Computed values

According to r2SCAN meta-GGA, K2Na2Cu4TeSe3 in Cm has a calculated band gap of 0.41 eV. At the HSE06 hybrid DFT level, Cd7S3Te4 in Imm2, #44 shows a calculated band gap of 1.03 eV. According to HSE06 hybrid DFT, Sc4Mo4Sn3Ge in I4mm (on the lattice of Sc4Nb4Sn3Ge) has a calculated band gap of 0.00 eV. According to revTPSS, SbTe5 in P2/m, #10 has a calculated band gap of 0.00 eV. According to HSE06 hybrid DFT, Ni3AuSn2 in P6/mmm has a calculated band gap of 0.00 eV. At the DD-r²SCANH level, NaCsPH in P3m1, #156 shows a calculated band gap of 2.51 eV. At the DFT-LDA level, SnZnAu2Te4 in I-4, #82 (using the Au2ZnGeTe4 cell parameters) shows a calculated band gap of 0.00 eV. At the DFT (PBEsol) level, AlSc2N3 in I4/mmm, #139 (+0.75% uniaxial deformation along [001]) shows a calculated band gap of 0.16 eV. At the HISS level, Cu2V3 in I4/mmm, #139 (3 GPa) shows a calculated band gap of 0.00 eV. According to HSE06 hybrid DFT, K2TeCl4 in I4/mmm has a calculated band gap of 3.11 eV. At the HSEsol level, 15R-ZnS (+1.5% biaxial strain parallel to (0001)) (remark: doubtful: a label or description may not fit the structure that was computed) shows a calculated band gap of 3.18 eV. Measurements on unstrained ZnS (β (cubic)) find a band gap of 3.6 eV (direct). According to PBEsol+DMFT, CuAuAsO4 in I-4, #82 has a calculated band gap of 0.80 eV. At the r2SCAN meta-GGA level, SrRhGe3 in I4mm (at 2.5 GPa) shows a calculated band gap of 0.00 eV. At the DFT (PBEsol) level, Lu2CS in P63/mmc, #194 shows a calculated band gap of 0.00 eV. At the HSE06 hybrid DFT level, Mg4Na2Cs2As3P in I4mm, #107 shows a calculated band gap of 1.47 eV. According to HISS, Sn2Cd2HgTe5 in Imm2, #44 has a calculated band gap of 0.00 eV. At the r2SCAN meta-GGA level, K2LiGaF6 in Fm-3m shows a calculated band gap of 7.51 eV. According to AM05, ζ′-SnAu5 has a calculated band gap of 0.00 eV. When SnAu5 (R32) is measured, the band gap is 0 eV (a metal, no gap). According to r2SCAN meta-GGA, SnGe8Pb3 in Pmm2, #25 (1 GPa) has a calculated band gap of 0.00 eV. According to GLLB-SC, TiNa2K2Te4 in C222, #21 (+2% equibiaxial strain in (100), other strain components zero) has a calculated band gap of 2.43 eV. According to DD-PBE0, fergusonite NbLaO4 has a calculated band gap of 5.88 eV. Experimentally, it has a band gap of 4.35 eV (monoclinic fergusonite, powder, UV-vis diffuse reflectance). At the r2SCAN meta-GGA level, ScGaAg2S4 in I-4, #82 shows a calculated band gap of 2.10 eV. At the HISS level, SnGeSi3 in R3m, #160 shows a calculated band gap of 0.57 eV. At the optB88-vdW level, Au4Ag4Ge in I4/mmm, #139 shows a calculated band gap of 0.00 eV.